Simulation summary

## Zn2TiO4 in P4322
DFT-r2SCAN results
unit-cell edge length a: 6.011 angstrom
c: 8.397 angstrom
measured: a = 5.993, c = 8.427 Å (diffraction)

## AlCu2PtSc4 in #166, Ag_Cu center, 1 in 8
DFT-r2SCAN results
unit-cell edge length a: 4.657 angstrom
c: 22.98 angstrom
average distance from the dopant site to its 14 nearest neighbors: 3.084 angstrom
relative change in volume per atom: 0.988 %

## Ag13In3 in Amm2
DFT-r2SCAN results
unit-cell edge length a: 8.362 angstrom
b: 8.163 angstrom
c: 8.500 angstrom

## Sn3S2Se4 in #12
r2SCAN+D3(BJ) results
unit-cell edge length a: 14.01 angstrom
b: 3.774 angstrom
c: 8.942 angstrom
calculated density: 5.364 g/cm³
mean NN distance: 2.628 angstrom
lattice parameter β (conventional cell): 105.4 degrees

## Ga5Mg in #12
DFT-r2SCAN results
unit-cell edge length a: 9.804 angstrom
b: 4.030 angstrom
c: 5.825 angstrom

## Hf2O in #58, Cl_O center, 1 in 8
DFT-r2SCAN results
unit-cell edge length a: 5.132 angstrom
b: 5.780 angstrom
c: 3.182 angstrom
average distance from the dopant site to its 6 nearest neighbors: 2.441 angstrom
relative change in volume per atom: 3.257 %

## CaSb in R3m, Bi substituting for Sb (site 2 of 2), 1 in 16
DFT-r2SCAN results
unit-cell edge length a: 4.890 angstrom
c: 19.24 angstrom
average distance from the dopant site to its 7 nearest neighbors: 3.204 angstrom
relative change in volume per atom: 0.352 %

## PdTe in #160, Bi_Te center, 6.67% Bi
DFT-r2SCAN results
unit-cell edge length a: 11.23 angstrom
c: 3.773 angstrom
average distance from the dopant site to its 5 nearest neighbors: 2.781 angstrom
relative change in volume per atom: 0.303 %

## AlLiO2 in #141
DFT-r2SCAN results
unit-cell edge length a: 3.862 angstrom
c: 8.284 angstrom
measured: a = 3.887, c = 8.3 Å (powder, diffraction)

## USiSe in #139
DFT-PBEsol results
unit-cell edge length a: 3.851 angstrom
c: 15.88 angstrom

## lithium niobate-type ZnGeO3, Se_O center, 1 in 24
DFT-HSE06 results
unit-cell edge length a: 5.089 angstrom
c: 13.35 angstrom
average distance from the dopant site to its 3 nearest neighbors: 2.273 angstrom
relative change in volume per atom: 5.229 %

## GaTa2C in #160, Zn_Ga center, 25% Zn
DFT-r2SCAN results
unit-cell edge length a: 3.084 angstrom
c: 20.67 angstrom
average distance from the dopant site to its 13 nearest neighbors: 2.993 angstrom
relative change in volume per atom: 0.117 %